Simulation summary

With LDA, we obtain for As2Cd2PbSb2Sn in P1 a calculated band gap Eg of 0.00 eV.

Calculations on LaRh4Ge2 in P42/mnm with r2SCAN+SOC yield a calculated band gap Eg of 0.00 eV.

With LDA, we obtain for Hf2Pt4S16TiZr in C2/m a calculated band gap Eg of 0.51 eV.

With PBEsol, we obtain for Cs2PtH4 in P42/mnm a calculated band gap Eg of 3.39 eV.

With HSE06, we obtain for CoNi3Pt4Se16 in P1 a calculated band gap Eg of 0.00 eV.

With HISS, we obtain for the MgO2Zn(100) surface in P4/nmm (slab thickness = 9.0 Å) a calculated band gap Eg of 3.21 eV. When MgO2Zn (alloy, P63mc) is measured, the band gap is 4.5 eV (film).

With HSE06, we obtain for Co2Ni3RuTa2 in Amm2 a calculated band gap Eg of 0.00 eV.

With HSE06, we obtain for the (100) surface of V2TiMoO8 in Cmm2 (9.7 Å film) (remark: doubtful) a calculated band gap Eg of 0.32 eV.

Calculations on the AuOY(100) surface in P4/nmm (slab thickness = 7.6 Å) with HSE06 yield a calculated band gap Eg of 0.87 eV.

With PBEsol, we obtain for Co4Mn2PbSn in P4/mmm a calculated band gap Eg of 0.00 eV.

Calculations on HfTiPd2Cu2Al2 in P-4m2 with r²SCAN yield a calculated band gap Eg of 0.00 eV.

Calculations on Pb4Sn2Mg2Te3S5 in P1 with HSE06 yield a calculated band gap Eg of 1.16 eV.

Calculations on a (10-10)-cut slab of AlF6K2 (approximately 10 Å thick, indexed in the ordered unit cell, with Rb on the outermost K sites) with PBEsol yield a calculated band gap Eg of 0.00 eV.

Calculations on the Ca2GeSiZn2(11-20) surface in P-6m2 (slab thickness = 8.4 Å) with HSE06 yield a calculated band gap Eg of 0.69 eV.

With TM, we obtain for PtSSe in Pm a calculated band gap Eg of 0.31 eV.

Calculations on the CuPt2Zn(100) surface in I4/mmm (slab thickness = 7.9 Å) with SOGGA yield a calculated band gap Eg of 0.00 eV.

With HSE06, we obtain for the (110) surface of Au5Cu in P4/mmm (4.0 Å film) a calculated band gap Eg of 0.00 eV.

With LDA, we obtain for MoV8 in I4/mmm a calculated band gap Eg of 0.00 eV.

With PBE0@PBE, we obtain for the BeMgSe2(11-20) surface in P3m1 (slab thickness = 5.8 Å) a calculated band gap Eg of 4.48 eV.

With HSE06+D3, we obtain for an atomically thin sheet of Ga3InSe3Te in Cm (layer number N = 1) a calculated band gap Eg of 1.89 eV.

Calculations on NbPt6Ni2 in C2/m with r²SCAN yield a calculated band gap Eg of 0.00 eV.

With HSE06, we obtain for the (100) surface of FeCo3Pd3 in Imm2 (6.6 Å film) a calculated band gap Eg of 0.00 eV.

With HLE16, we obtain for YAlO3 in Pnma a calculated band gap Eg of 6.18 eV.

Calculations on a sheet of HfSnS4 in P21/m (2 layers) with TASK yield a calculated band gap Eg of 2.19 eV.